Calculated properties

| formula | symmetry | system | theory | remark | result | expt. |
|---|---|---|---|---|---|---|
| Mg1 O2 Zn1 | P4/mmm, #123 | ε = +1% along [110], all other strain components zero | HSE06 hybrid DFT | - | calculated minimum vertical band gap 4.556 eV | Mg1 O2 Zn1 (alloy, P63mc): band gap = 4.5 eV (film) |
| SrMg2P2O8 | R-3 | - | r²SCAN+D4 | - | average electron effective mass 0.44 mₑ | - |
| KBr2 | C2/m | - | AM05 | - | volume 42.5 Å3/atom | - |
| Ag1 La1 Te1 | P4/nmm, #129 | ε_[100] = +1.5%, uniaxial | r²SCAN+SOC | - | density of states N(E) averaged over approximately EF ± 0.2 eV 0.218 states/eV per atom; energy relative to the unstrained structure 0.909 meV/atom; applied uniaxial stress (σ > 0 for tension) 0.612 GPa | - |
| Ge1 Hg3 S4 | P1, #1 | - | DFT-LDA | doubtful: it includes the strain energy of another functional's geometry | ΔHf -0.28 eV per atom | - |
| Br4 Cu2 K1 Li1 | I222, #23 | ε_[010] = -0.5%, uniaxial | HSE06 hybrid DFT | - | distance from copper to the furthest atom in its first coordination sphere 2.676 Å | - |
| Mo3 Nb2 W4 | P-3m1, #164 | - | HISS | - | density of states N(E) averaged over approximately EF ± 0.2 eV 0.309 states/eV per atom | - |
| K2NiF4-type dibarium stannate | - | sheared by +3% between the [001] and [100] axes | DFT (PBEsol) | - | calculated minimum vertical band gap 3.153 eV | - |
| Rh1 S6 Sc3 | R-3, #148 | - | vdW-DF2 | - | calculated energy band gap 0.67 eV | - |
| GaAlN2 | P4/mmm | +3% uniaxial strain along [100], other dimensions held | WC | - | calculated energy band gap 0.85 eV | - |
| Hf1 N6 Nb2 Ti2 Zr1 | Amm2, #38 | - | SevenNet-l3i5 (machine-learned potential) | - | volume 11.0 Å3/atom | - |
| Mn6 N1 | P-31m, #162 | +0.8% (0001) biaxial strain | r²SCAN+rVV10 | - | calculated energy band gap 0.00 eV | - |
| TaVMn4Ga2 | I4/mmm | - | DFT (PBEsol) | doubtful | bulk elastic modulus 204 GPa | - |
| As1 Br1 Te1 | P3m1, #156 | - | DFT-LDA | - | average electron effective mass 0.21 mₑ | - |
| Y2PtGa3 | Cm | - | PET-OMAD-S (machine-learned potential) | - | frequency of the lowest Γ-point optical mode (negative values denote imaginary frequencies) 71.86 cm^-1 | - |
| In4 Pt1 | Pm-3m, #221 | using the CoIn₄ cell parameters | r2SCAN meta-GGA | - | average nearest-neighbor distance ⟨dNN⟩ 2.683 Å; average of the 6 shortest interatomic distances from the Pt site 2.478 Å | - |